{"formula": "monoclinic Cr2 S4 V1", "sg": "Cm, No. 8", "case": "at 600 K", "xc": "r2SCAN", "3rd-order/2nd-order force ratio in percent for thermal displacements with classical statistics": 23, "four-phonon share of heat-carrying phonon scattering in per cent": 7, "percentage of lattice thermal conductivity from wave-like tunnelling": 3}
{"formula": "perovskite calcium ruthenium trioxide", "case": "at 300 K", "xc": "r2SCAN", "median MFP of heat-carrying phonons [nm]": 33, "median phonon group velocity (heat-carrying modes) [km/s]": 3.6, "median lifetime of heat-carrying phonons [ps]": 8.4}
{"formula": "NaGaGe2O6 clinopyroxene", "case": "electron transport", "xc": "HSE06 with spin–orbit coupling", "Seebeck coefficient α for a doping density of 1e+18/cm³ at 600 K [μV/K]": -446, "Seebeck coefficient α for a doping density of 1e+19/cm³ at 600 K [μV/K]": -252, "Seebeck coefficient α for a doping density of 1e+20/cm³ at 600 K [μV/K]": -92}
{"formula": "Pb2O3", "sg": "R-3", "xc": "r2SCAN+rVV10", "mean atomic volume [Å^3/atom]": 16.9, "experiment": "Pb2O3 (P21/c): volume 15.28 Å³/atom (diffraction)"}
{"formula": "NaInW2O8", "sg": "P2/c", "case": "at 600 K", "xc": "r2SCAN", "median MFP of heat-carrying phonons [nm]": 7.8, "median phonon group velocity (heat-carrying modes) [km/s]": 2.1, "median lifetime of heat-carrying phonons [ps]": 3.7}
{"formula": "tetragonal Bi1 Hf2 In1 Pd2", "sg": "I-42d, No. 122", "case": "valence-band holes", "xc": "HSE06 with spin–orbit coupling", "Seebeck coefficient α for a doping density of 1e+18/cm³ at 900 K [μV/K]": -42, "Seebeck coefficient α for a doping density of 1e+19/cm³ at 900 K [μV/K]": 107, "Seebeck coefficient α for a doping density of 1e+20/cm³ at 900 K [μV/K]": 291, "Seebeck coefficient α for a doping density of 1e+21/cm³ at 900 K [μV/K]": 124}
{"formula": "monoclinic Cr1 F8 H2 K2", "sg": "P21/c, No. 14", "xc": "r2SCAN+U", "vibrational Helmholtz free energy at 50 K [meV/atom]": 85, "vibrational Helmholtz free energy at 100 K [meV/atom]": 82, "vibrational Helmholtz free energy at 200 K [meV/atom]": 69, "vibrational Helmholtz free energy at 298 K [meV/atom]": 47, "vibrational Helmholtz free energy at 600 K [meV/atom]": -56, "vibrational Helmholtz free energy at 1000 K [meV/atom]": -244}
{"formula": "KBaVO4", "sg": "Pnma", "xc": "r2SCAN", "remark": "has imaginary modes", "static k value": 11.2}